Simulation summary

PtNi3Si4 (No. 26), uniaxial strain ε = -1% along [100] | DFT-PBE | longest distance from Ni to its first shell of neighbours 2.813 Å | mean transverse strain 0.367 %
wurtzite SiGe (P63mc) | DFT-PBE | bulk modulus 75 GPa
NbMoS3Se (P3m1), at 6 GPa | GFN1-xTB (tight binding) | density of states within about 0.4 eV of the Fermi level 0.521 states/eV per atom
AuCu (P-6m2) | PBE+D3(BJ) | density of states within about 0.2 eV of the Fermi level 0.312 states/eV per atom | mean Fermi velocity 10.90 10⁵ m/s
Ga2Al2P3Sb (Pm) | GW (G0W0@PBE) | calculated band gap 1.1 eV
Rb2PtC2 (No. 164) | DFT-PBE | volume 27 Å³ per atom [lab value: volume = 26.08 Å³/atom (diffraction)]
RuCoNi2Si8 (No. 10), -3% biaxial strain parallel to (001) | PET-OMat-S (machine-learned potential) | volume 13 Å³ per atom
Ca3SnNb2O9 (No. 164) | SevenNet-l3i5 (machine-learned potential) (remark: without LO-TO splitting) | top optical phonon 783 cm⁻¹
ordered ScSbSe0.5Te2.5 (No. 6) | DFT-PBE | volume 32 Å³ per atom
rutile MgF2 (P42/mnm), +1.6% uniaxial strain along [110], other dimensions held | DFT (r2SCAN) | hole mass (harmonic mean over directions) 3.142 m_e
AlCl3 (No. 150) | DFT-PBE | energy of formation -1.3 eV per atom [lab value: AlCl3 (CrCl3 type): formation enthalpy = -704 kJ/mol (298 K)]
wurtzite CuBr | AM05 (remark: without LO-TO splitting) | top optical phonon 177 cm⁻¹ [lab value: CuBr (F-43m): highest zone-centre phonon = 135 cm⁻¹ (77 K, inelastic neutron scattering)]
Mn2PtGa (No. 47), +2% [010] uniaxial strain, lateral dimensions fixed | MACE-MPA-0 (machine-learned potential) | energy relative to the unstrained cell 3.439 meV/atom | uniaxial stress, positive in tension 3.880 GPa
CaGa2 (No. 74) | DFT (LDA) | density of states within about 0.2 eV of the Fermi level 0.318 states/eV per atom
WSeTe (No. 160) | SevenNet-0+D3(BJ) (machine-learned potential) | lowest optical phonon at the zone centre (negative if imaginary) 87.81 cm⁻¹
Ta2NbVO10 (No. 6), at 4.5 gigapascals | hybrid DFT (HSE06) | calculated band gap 2.8 eV